{"formula": "Cu3VSe2S2", "sg": "Cmm2", "case": "-2.4% biaxial strain in the (010) plane", "xc": "r2SCAN meta-GGA", "V/N [A^3/atom]": 19.9}
{"formula": "HfZr2TiSe8", "sg": "P-42m", "xc": "WC", "remark": "without LO-TO splitting", "top zone-centre optical mode [cm^-1]": 261}
{"formula": "Sn3Si3C4Ge2", "sg": "P3m1", "xc": "DFT-LDA", "remark": "doubtful: it includes the strain energy of another functional's geometry", "E_f [eV atom⁻¹]": 0.46}
{"formula": "PbSnGeSe4", "case": "sheet", "xc": "DFT (PBE)", "electronic DOS in a window of about ±0.2 eV centered on the Fermi energy [states/eV per atom]": 0.401}
{"formula": "InB3N2As2", "sg": "P3m1", "xc": "rev-vdW-DF2", "theoretical band-gap energy [eV]": 0.00}
{"formula": "Ru7Ir3 intermetallic", "sg": "P-6m2", "xc": "DFT (PBEsol)", "mass per unit volume [g cm⁻³]": 15.71, "mean nearest-neighbor separation [Å]": 2.638, "unit-cell edge length a [Å]": 2.704, "c lattice constant [Å]": 21.44, "average distance from the Ir site to its 12 nearest neighbors [Å]": 2.702}
{"formula": "HfGeSi2O8", "sg": "I-4m2", "xc": "SevenNet-0+D3(BJ) (machine-learned potential)", "remark": "without LO-TO splitting", "top zone-centre optical mode [cm^-1]": 1049}
{"formula": "potassium gold antimonide (K3Au3Sb2)", "sg": "R-3m", "case": "-1.5% uniaxial strain along [0001]", "xc": "PET-OMat-S (machine-learned potential)", "strain energy [meV atom⁻¹]": 0.665, "uniaxial stress σ (positive in tension) [GPa]": -0.445}
{"formula": "magnesium zinc oxide (Mg3ZnO4)", "sg": "Cmmm", "xc": "DFT (PBE)", "first-shell Zn bond distance (max.) [Å]": 2.162}
{"formula": "indium aluminum oxide (InAlO3)", "sg": "R3c", "case": "+2% biaxial strain in the (0001) plane", "xc": "MACE-MPA-0 (machine-learned potential)", "V/N [A^3/atom]": 10.8}
{"formula": "GeS", "case": "2D form", "xc": "DFT (PBE)", "remark": "without LO-TO splitting", "top zone-centre optical mode [cm^-1]": 335}
{"formula": "Cu", "sg": "Fm-3m", "xc": "DFT-LDA", "K_0 [GPa]": 210, "experiment": "bulk modulus = 140 GPa (cold-drawn)"}
{"formula": "potassium niobium sulfide (KNbS3)", "sg": "R3m", "xc": "MACE-MPA-0+D3(BJ) (machine-learned potential)", "V/N [A^3/atom]": 23.2}
{"formula": "strontium magnesium niobium oxide (SrMgNb2O6)", "sg": "P4/mmm", "xc": "MACE-MPA-0 (machine-learned potential)", "V/N [A^3/atom]": 13.2}
{"formula": "FeCuHgAl intermetallic", "sg": "P4mm", "case": "at 8 GPa", "xc": "DFT (PBE)", "electronic DOS in a window of about ±0.2 eV centered on the Fermi energy [states/eV per atom]": 0.733, "average Fermi velocity [10⁵ m/s]": 2.803, "spin polarisation near the Fermi level [%]": -58.41, "maximum local spin moment [μB]": 2.160}
{"formula": "fluorite-type SrCl2", "case": "+2% biaxial strain in the (001) plane, other dimensions held", "xc": "GW (G0W0@PBE)", "theoretical minimum direct energy gap [eV]": 7.767, "experiment": "unstrained SrCl2 (Fm-3m): band gap = 7.5 eV"}
{"formula": "zirconium platinum silicide (ZrPtSi2)", "sg": "Pmn21", "xc": "r2SCAN meta-GGA", "remark": "doubtful: it includes the strain energy of another functional's geometry", "E_f [eV atom⁻¹]": -0.73}
{"formula": "lead zinc iodide (PbZnI4)", "sg": "P3m1", "case": "on the lattice of PbCdI4", "xc": "PBEsol+D3", "hole effective mass (harmonic mean over directions) [mₑ]": 0.696}
{"formula": "Ta3SiC4", "sg": "P-43m", "case": "+2.25% shear strain between [001] and [110]", "xc": "PET-OMAD-S (machine-learned potential)", "strain energy [meV atom⁻¹]": 1.555, "τ [GPa]": 1.828}
{"formula": "scandium indium niobium oxide (ScInNb2O8)", "sg": "P2", "xc": "DFT (PBEsol)", "remark": "doubtful", "hole effective mass (harmonic mean over directions) [mₑ]": 2.496}
{"formula": "PbSi5N8", "sg": "R-3m", "xc": "SevenNet-l3i5+D3(BJ) (machine-learned potential)", "K_0 [GPa]": 233}
{"formula": "hafnium titanium carbide (HfTiC2)", "sg": "P4/mmm", "xc": "DFT (PBEsol)", "K_0 [GPa]": 255}
{"formula": "sinoite (Si2N2O)", "case": "-3.6% biaxial strain in the (010) plane", "xc": "DFT (PBEsol)", "V/N [A^3/atom]": 11.3, "experiment": "unstrained Si2N2O (Cmc21): volume = 11.81 Å³/atom (diffraction)"}
{"formula": "Mg6S4SeTe", "sg": "P3m1", "xc": "r2SCAN meta-GGA", "theoretical band-gap energy [eV]": 1.79}